DFT results

[DFT-HSE06] La3BiS3 [C2/m]: ⟨d_NN⟩ (S site, 4-fold coordination) = 2.873 Å
[DFT-r2SCAN] Cs2K2Mg4SbAs3 [I4mm], +0.75% isotropic strain within the (001) plane: strain energy per atom = 0.572 meV/atom, average in-plane normal stress (+ tensile, − compressive) = 0.392 GPa
[DFT-PBEsol] AgCdSn [I4mm] (remark: doubtful): Fermi-surface average of v_F = 10.81 10⁵ m/s
[DFT-r2SCAN] LaPdZnSi2 [I-4m2] (remark: without LO-TO splitting): highest optical phonon frequency at Γ = 386 cm^-1
[DFT-PBEsol] TiMo2Sb [Ama2]: resistivity ρ at 300 K = 38.4 μΩ-cm
[PET-OMat-S (machine-learned potential)] V9Ti2Re [Cmmm], +1% biaxial strain in the (010) plane: min. optical phonon freq. at Γ (imag. as negative) = 122.5 cm^-1
[rev-vdW-DF2] CdHgZn2Te4 [R3m] (remark: doubtful: it includes the strain energy of another functional's geometry): ΔH_f = -0.30 eV per atom
[PET-OMAD-S (machine-learned potential)] YTaN2 [R-3m]: G_Hill = 140.4 GPa, Young's modulus (Voigt–Reuss–Hill average) = 352.5 GPa, stiffness matrix element C11 = 415.6 GPa, stiffness matrix element C12 = 131.1 GPa, stiffness matrix element C13 = 171.0 GPa, stiffness matrix element C33 = 380.7 GPa
[r²SCAN+D3(BJ)] rhombohedral Bi2Te3 [R-3m]: average volume per atom = 35.0 Å³/atom; vs observed: volume = 33.95 Å³/atom (diffraction)
[DFT-r2SCAN] Mg2NbPd3 [P4/mmm], +1% biaxial strain in the (100) plane: min. optical phonon freq. at Γ (imag. as negative) = 80.83 cm^-1
[DFT-HSE06] AlGa2P2Sb [Cm], +2% biaxial (100) strain at constant perpendicular cell length: theoretical bandgap energy = 1.44 eV
[DFT-PBEsol] Ba3Sc2O6 [I4/mmm]: hole effective mass (harmonic mean over directions) = 1.373 mₑ, G_Hill = 47.95 GPa, Young's modulus (Voigt–Reuss–Hill average) = 124.6 GPa, stiffness matrix element C11 = 159.3 GPa, stiffness matrix element C12 = 97.33 GPa
[r²SCAN-L] AgTi5 [P-6m2]: electronic DOS in a window of about ±0.2 eV centered on the Fermi energy = 1.079 states/eV per atom
[DFT-r2SCAN] MoCo2Au2 [P-3m1]: theoretical bandgap energy = 0.00 eV
[DFT (LDA)] TiRuAl2 [F-43m]: CBM effective mass = 0.41 mₑ
[r²SCAN+SOC] Al4N3Sb [P3m1], at p = 3 GPa: electronic DOS in a window of about ±0.2 eV centered on the Fermi energy = 0.115 states/eV per atom